Calculated properties

## (010) triclinic InSb2Se surface (space group P-1), 14.0 Å thick film
LDA results
VBM depth below vacuum: 4.98 eV

## monoclinic ordered CaAgTeI0.25Cl0.75 (space group Cm)
r²SCAN+D3(BJ) results
remark: doubtful: the cell and its end members may not have kept one structure
mixing energy relative to CaAgTeI and CaAgTeCl in the R-3m structure: 16.00 meV per atom

## (100) tetragonal BaZnIn3 surface (space group I4mm), 7.1 Å thick film
r2SCAN results
average nearest-neighbor distance ⟨d_NN⟩: 2.964 Å
film thickness measured between the outermost atomic centers: 5.177 Å
min. internuclear distance: 2.747 Å

## trigonal Zr6CoSi2 (space group P31m), Pt_{Co}, 1/6 substitution
PBEsol results
DOS near E_F (about ±0.4 eV): 1.008 states/eV per atom

## (010) orthorhombic Ti2N2O surface (space group Cmc2_1), 12.0 Å thick film
r2SCAN results
electron affinity (EA): 2.48 eV

## monoclinic SnGe5SSe5 (space group Pm), P_{Se} (site 5 of 5), 1/10 substitution
PBEsol results
computed HOMO-LUMO gap: 0.000 eV

## YGaO3 (space group C2/c), N substituting for O (site 1 of 3), 1 in 24
PBEsol results
net magnetic moment of the simulation cell (spin only): 1 μB
max. atomic spin moment m_s: 0.585 μB

## 2H-NbS2 (space group P6_3/mmc)
rVV10 results
length of lattice vector a: 3.376 Å
unit-cell edge length c: 11.99 Å
experimental value: a = 3.33, c = 11.95 Å (X-ray diffraction)

## rhombohedral Hf2AlN (space group R-3m)
PBEsol results
DOS near E_F (about ±0.2 eV): 0.333 states/eV per atom
average electron speed at the Fermi level: 5.046 10⁵ m/s
Voigt–Reuss–Hill shear modulus: 93.73 GPa
VRH-averaged elastic modulus E: 234.8 GPa
c11: 310.9 GPa
c12: 68.94 GPa

## monoclinic SrCa5S6 (space group C2/m), Se_{S} (site 1 of 2), 1/18 substitution
HSE06 results
ΔE_sub: 0.30 eV

## triclinic MnBiVO5 (space group P-1), W_{V}, 1/4 substitution
HSE06 results
length of lattice vector a: 5.430 Å
unit-cell edge length b: 7.034 Å
unit-cell edge length c: 7.098 Å
average nearest-neighbor distance at the 4-coordinate dopant site: 1.770 Å
per-atom volume change ΔV/V_0: 2.749 %

## triclinic ordered In0.5Al0.5As0.25Sb0.75 (space group P1), neutral As_{i}, 32 atoms per supercell
r2SCAN results
net magnetic moment of the simulation cell (spin only): 1 μB
max. atomic spin moment m_s: 0.243 μB

## Ru2GeSn (space group P4/mmm), (110) surface, 4.4 Å film
optB88-vdW results
surface energy γ: 1.28 J/m²

## hexagonal ordered Hf0.5Zr0.5N (space group P-6m2), Nb_{Hf}, 1/9 substitution
r2SCAN results
length of lattice vector a: 3.155 Å
unit-cell edge length c: 5.464 Å
average nearest-neighbor distance at the 6-coordinate dopant site: 2.255 Å
per-atom volume change ΔV/V_0: -0.508 %

## rhombohedral LaFAt2 (space group R3m), free-standing 2D crystal, 3L
TM results
computed bandgap energy: 2.19 eV

## ThOI2 (space group R3m), sheet, 2 layers
r²SCAN+D3(BJ) results
VBM depth below vacuum: 6.06 eV